Computed values

When rhombohedral CsBa₂O₆I (#146) is calculated with PBEsol (remark: doubtful), the atomic volume is 20 Å^3/atom.

When tetragonal TaMn₂Ga (#123) is calculated with MS0 (remark: doubtful: it relaxed to a cell whose proportions differ from the given one's by over 8%), the atomic volume is 13 Å^3/atom.

We ran HSE06 on TiCuGaAl (Pmmm) and found that its lowest optical-branch frequency at the BZ center (negative for an imaginary mode) is 133.0 cm⁻¹.

When cubic CdLaAuGa (#216) is calculated with WC, the N(E) within ~0.2 eV of EF is 0.406 states/eV per atom.

When tetragonal Mg₂SnSiAs₄ (#82) is calculated with HISS, the electron band mass is 0.20 m₀.

When monoclinic LiSnBr₃ (#11) (shear strain of +2.25% between the [100] and [010] directions) is calculated with r²SCAN (remark: without LO-TO splitting), the top zone-centre optical mode is 329 cm⁻¹.

When rhombohedral ZrSi₃C₄ (#160) is calculated with HSE06 (remark: doubtful: it includes the strain energy of another functional's geometry), the heat of formation is -0.1 eV per atom.

When tetragonal Y₂O₂BrI (#99) is calculated with LDA, the lowest optical-branch frequency at the BZ center (negative for an imaginary mode) is 67.84 cm⁻¹.

When tetragonal MgCdCu (#129) is calculated with r²SCAN, the N(E) within ~0.2 eV of EF is 0.236 states/eV per atom, the free-carrier plasma energy averaged over all directions is 7.749 eV, the ħω_p,ab is 7.777 eV, the c-axis Drude plasma frequency is 7.694 eV, the directionally averaged resistivity–mean free path product is 10.58 10⁻¹⁶ Ω m² and the ρλ perpendicular to the c-axis is 10.42 10⁻¹⁶ Ω m².

We ran HSE06 on tetragonal Ta₃Si (#139) (remark: doubtful: it includes the strain energy of another functional's geometry) and found that its heat of formation is -0.1 eV per atom. When Ta3Si (P42/n) is measured, the formation enthalpy is -37 kcal/mol (298 K).

When tetragonal AgCa₂GaSe₄ (#121) is calculated with GW (G0W0@HSE06), the calculated bandgap energy is 2.9 eV.

We ran optB86b-vdW on Ti3Si4C7 (R3m) (remark: doubtful: it includes the strain energy of another functional's geometry) and found that its heat of formation is -0.2 eV per atom.

When rhombohedral SnPbSi₂ (#160) is calculated with r²SCAN, the atomic volume is 28 Å^3/atom.

We ran GFN1-xTB (tight binding) on tetragonal SiC (#136) (biaxial ε∥ = -0.8%, (001) plane) and found that its atomic volume is 12 Å^3/atom. Experiment gives unstrained SiC (R3m) a volume of 10.33 Å³/atom (diffraction).

When triclinic Cu₂GaAlOSe₃ (#1) is calculated with r²SCAN+D3(BJ)-ATM (remark: doubtful), the hole conductivity effective mass (directional harmonic mean) is 0.499 m₀.

When tetragonal BaNiRhGe₂ (#119) is calculated with r²SCAN, the intrinsic resistivity at 300 K is 45 micro-ohm cm.